{"compound": "V3Tc4B3", "space_group": "P63mc", "method": "r²SCAN", "ΔH_f [eV atom⁻¹]": -0.47}
{"compound": "YThHf2N5", "space_group": "Cm", "method": "GGA-PBEsol", "calculated density [g/cm^3]": 9.39}
{"compound": "RuBe2", "space_group": "P-62m", "method": "GGA-PBE", "calculated density [g/cm^3]": 6.85, "E_coh per atom [eV atom⁻¹]": 5.13, "density of states at the Fermi level [per eV per atom]": 0.12}
{"compound": "SmMoTe5", "space_group": "P-1", "method": "r²SCAN", "atomic volume [Å^3/atom]": 30.2}
{"compound": "CuRuO3", "space_group": "C2", "method": "r²SCAN", "calculated density [g/cm^3]": 6.78, "signed distance to the hull of all other phases (positive above) [meV/atom]": 126, "E_coh per atom [eV atom⁻¹]": 4.64}
{"compound": "Al2SiO5", "space_group": "P21/m", "lab value": "Al2SiO5 (Pnma): band gap 9.1 eV (single crystal, XPS valence edge plus core-level electron energy loss onset)", "method": "HSE", "calculated min. direct gap [eV]": 7.27}
{"compound": "Nb3B4", "space_group": "Immm", "lab value": "volume 10.97 Å³/atom (diffraction)", "method": "r²SCAN", "atomic volume [Å^3/atom]": 10.5}
{"compound": "Li2CoAlO4", "space_group": "C2/m", "method": "r²SCAN+U", "calculated density [g/cm^3]": 4.26, "signed distance to the hull of all other phases (positive above) [meV/atom]": -3}
{"compound": "Co2MnF6", "space_group": "Immm", "method": "r²SCAN+rVV10", "magnetization M [μB/atom]": 0.00}
{"compound": "HgBF4", "space_group": "C2/m", "method": "HSE", "magnetization M [μB/atom]": 0.00}
{"compound": "ErPdSi", "space_group": "Imm2", "method": "GGA-PBE", "calculated density [g/cm^3]": 9.01, "density of states at the Fermi level [per eV per atom]": 0.58}
{"compound": "Hf6CuGa2", "space_group": "P-62m", "method": "r²SCAN", "bulk elastic modulus [GPa]": 128}
{"compound": "Cs2CaCoO4", "space_group": "Pmn21", "method": "r²SCAN+U", "magnetization M [μB/atom]": 0.00}
{"compound": "magnesium hydride", "space_group": "Pmmm", "lab value": "MgH2 (P42/mnm): cohesive energy 658.3 kJ/mol (298.15 K, atomisation enthalpy at 298 K); MgH2 (tetragonal, P42/mnm): density 1.45 g/cm³ (298 K)", "method": "r²SCAN", "calculated density [g/cm^3]": 1.20, "E_coh per atom [eV atom⁻¹]": 2.23}
{"compound": "AgFeCrF7", "space_group": "Cmc21", "method": "r²SCAN+rVV10", "largest local moment [μB]": 3.98, "magnetic polarization J [T]": 0.00, "lowest energy among non-FM spin configurations, referenced to FM [meV per magnetic atom]": -103}
{"compound": "RbAuI2", "space_group": "C2/m", "method": "r²SCAN+rVV10", "magnetization M [μB/atom]": 0.00}